ZrS2Br2 (P-1), sheet, 4 layers by rVV10 => ionisation energy 6.14 eV
stannite Cu2CdGeSe4 (I-42m), Ru substituting for Cu, 25% Ru by r2SCAN meta-GGA => calculated largest Eg near the Fermi energy 0.265 eV, calculated E_LUMO − E_HOMO 0.000 eV [measured: undoped Cu2CdGeSe4 (I-42m): band gap = 1.14 eV (powder, external quantum efficiency edge)]
YNiAl3 (Pnma), (001) surface, 21.1 Å film by HSE06 hybrid DFT => work function φ 2.94 eV
CdIn2SnAsP3 (Cm) by r2SCAN meta-GGA => bulk modulus 64 GPa
MgMo2Si2 (P4/mbm) by DFT-LDA => density of electronic states g(E) within roughly 0.4 eV on either side of the Fermi level 0.259 states/eV per atom
Ta2Mo13 (P-1), neutral tantalum on the molybdenum site (site 1 of 7), 30-atom host supercell, Mo-rich regime by GAM (remark: doubtful: it includes the strain energy of another functional's geometry) => formation enthalpy 0.04 eV
Ga3Al5P4As4 (R3m), neutral vacant arsenic site (next to 4 Al), 48-atom supercell, elemental reference states by SevenNet-0 (machine-learned potential) => formation enthalpy 3.15 eV
AuGa, slab cut parallel to the (10-10) plane, ~10 Å thick by DFT (PBEsol) => density of electronic states g(E) within roughly 0.2 eV on either side of the Fermi level 0.430 states/eV per atom